Compound & Symmetry & System & Method & Remark & Bulk elastic modulus [GPa] & observed \\
\hline
face-centered cubic Pd & - & - & PBE & - & 167 & bulk modulus 176 GPa (cast) \\
orthorhombic tungsten vanadium oxide (WVO4) & Cmmm, orthorhombic & - & PET-OMat-S (machine-learned potential) & doubtful: it relaxed to a cell whose proportions differ from the given one's by over 8% & 211 & - \\
trigonal NaSbTe2 & P3m1, trigonal & - & PET-OMat-S (machine-learned potential) & - & 16 & - \\
vacancy-ordered double perovskite Cs2SnCl6 & Fm-3m & - & PBE & - & 8 & - \\
YGaN2 & P3m1 & - & PBE & - & 118 & - \\
alpha-Bi2Mg3 & - & - & PET-OMat-S (machine-learned potential) & - & 39 & bulk modulus 37 GPa (trigonal CaAl2Si2-type, 300 K, equation of state fit to powder XRD) \\
β-HgS & F-43m, cubic & - & PBEsol & - & 60 & HgS (phase not stated): bulk modulus 68.6 GPa \\
BiSb3S6 & R3m & - & LDA & - & 49 & - \\
hexagonal tin sulfide (SnS) & P6_3/mmc, hexagonal & - & r2SCAN+rVV10 & - & 53 & SnS (Pnma): bulk modulus 36.6 GPa (synchrotron powder XRD under pressure) \\
cubic RuCoAgAl intermetallic & F-43m, cubic & - & PBE & - & 165 & - \\
Ag2Ga2TeSe3 & Fmm2 & - & PBEsol & - & 56 & - \\
trigonal SSe2TeZn4 & P3m1, trigonal & - & PBE & - & 55 & - \\
trigonal C6HfSi3V2 & P31m, trigonal & - & MACE-MPA-0 (machine-learned potential) & - & 190 & - \\
trigonal Mn2SSe & P3m1, trigonal & - & PET-OMat-S (machine-learned potential) & not the ground state & 52 & - \\
Ca2YCP & P4/mmm & - & PET-OMAD-S (machine-learned potential) & - & 62 & - \\
LiNbSe3 & P4mm & - & MACE-MPA-0 (machine-learned potential) & - & 15 & - \\
NaAgSe & P4/nmm & - & PET-MAD-S 1.6+D3(BJ) (machine-learned potential) & - & 41 & - \\
cubic Cu3In intermetallic & Pm-3m, cubic & lattice fixed to that of Cu3Ge & PET-MAD-S 1.6 (machine-learned potential) & - & 188 & - \\
orthorhombic AlAs2In2Sb & Imm2, orthorhombic & - & PET-OMat-S (machine-learned potential) & - & 49 & - \\
Al7N2P3As2 & Cm & - & SevenNet-0 (machine-learned potential) & - & 96 & - \\
trigonal tin silicide (SnSi3) & P3m1, trigonal & lattice fixed to that of GeSi3 & PET-MAD-S 1.6 (machine-learned potential) & - & 120 & - \\
fluorite CaF2 & - & - & PET-MAD-S 1.6 (machine-learned potential) & - & 85 & bulk modulus 82.74 GPa \\
monoclinic tantalum niobium phosphide (TaNb4P5) & C2/m, monoclinic & - & MACE-MPA-0 (machine-learned potential) & - & 147 & - \\
AlC2Hf3 MAX phase & P6_3/mmc, hexagonal & - & PBEsol & - & 164 & - \\